Computed values

When NiAs-type molybdenum mononitride in P6_3/mmc, #194 (+0.75% (0001) biaxial strain) is calculated with PET-OMat-S (machine-learned potential), the average volume per atom is 10.1 A^3/atom. Experiment gives unstrained MoN (P63mc) a volume of 10.01 Å³/atom (diffraction).
When orthorhombic calcium hafnate in Pnma, #62 is calculated with DFT-LDA, the average volume per atom is 12.2 A^3/atom.
We ran DFT (PBE) on NaLaZr2O6 in P4/mmm, #123 (pressure: 4 GPa) and found that its average volume per atom is 13.8 A^3/atom.
We ran PET-OMat-S (machine-learned potential) on HfZr3Se8 in R-3m, #166 and found that its average volume per atom is 22.4 A^3/atom.
When Ge7C5 in R3 is calculated with GFN1-xTB (tight binding), the average volume per atom is 14.5 A^3/atom.
When PbHg2STe2 in P3m1, #156 is calculated with r2SCAN meta-GGA, the average volume per atom is 35.2 A^3/atom.
We ran EAM (force field) on CoAg2Cu5 in P3m1, #156 (-0.75% strain applied along the [1-100] axis) and found that its average volume per atom is 13.4 A^3/atom.
We ran r2SCAN meta-GGA on TaMo in Cmmm, #65 and found that its average volume per atom is 16.7 A^3/atom.
When PbTiO3 (PTO) in P4mm, #99 (+2.4% (100) biaxial strain) is calculated with WC, the average volume per atom is 12.7 A^3/atom. Experiment gives unstrained PbTiO3 (P4mm) a volume of 12.66 Å³/atom (90 K, diffraction).
When CoNiSi4 in I4_1/amd, #141 (+1.6% strain applied along the [110] axis) is calculated with DFT (PBE), the average volume per atom is 13.1 A^3/atom.
When Ni2TlSe2 in I4/mmm is calculated with DFT (PBEsol), the average volume per atom is 19.1 A^3/atom. In experiments on it, the volume is 20.04 Å³/atom (diffraction).
We ran PET-OMat-S (machine-learned potential) on YRu2Si2 in I4/mmm (at 12 GPa) and found that its average volume per atom is 15.6 A^3/atom.
We ran DFT (PBEsol) on HfZr2N3 in Cmcm, #63 and found that its average volume per atom is 11.7 A^3/atom.
We ran DFT (PBEsol) on K2CdHgCl6 in P4/mmm, #123 (pressure: 3 GPa) and found that its average volume per atom is 26.1 A^3/atom.
We ran DFT (PBE) on TaLuS2 in P-6m2 and found that its average volume per atom is 21.1 A^3/atom.
When Zn4S3Te in Cm (at 4 GPa) is calculated with PET-OMat-S+D3(BJ) (machine-learned potential), the average volume per atom is 20.4 A^3/atom.
We ran DFT (PBE) on SnSi4 in C2/m and found that its average volume per atom is 21.5 A^3/atom.
When rhombohedral graphite (carbon) (-0.75% (0001) biaxial strain) is calculated with GFN1-xTB (tight binding), the average volume per atom is 8.4 A^3/atom. Experiment gives unstrained C (R-3m) a volume of 8.74 Å³/atom (diffraction).
When Mn2SeTe in P-6m2, #187 (-1% (11-20) biaxial strain) is calculated with DFT (PBE), the average volume per atom is 20.9 A^3/atom.
When In5GaN6 in P3m1, #156 is calculated with r2SCAN meta-GGA, the average volume per atom is 14.9 A^3/atom.
When RuAl2Co in Fm-3m, #225 is calculated with PET-OMat-S (machine-learned potential), the average volume per atom is 12.6 A^3/atom.
We ran DFT (PBE) on MgSnN2 (magnesium tin nitride) in P3m1, #156 and found that its average volume per atom is 14.4 A^3/atom.
When K2PO3F (potassium monofluorophosphate) in Pnma, #62 (+2.4% strain applied along the [100] axis) is calculated with r2SCAN meta-GGA, the average volume per atom is 16.3 A^3/atom. Experimentally, unstrained K2PO3F (Pnma) has a volume of 16.29 Å³/atom (diffraction).
When zinc-blende gallium nitride in F-43m, #216 is calculated with optB88-vdW, the average volume per atom is 11.9 A^3/atom. Measurements on GaN (P63mc) find a volume of 11.52 Å³/atom (diffraction).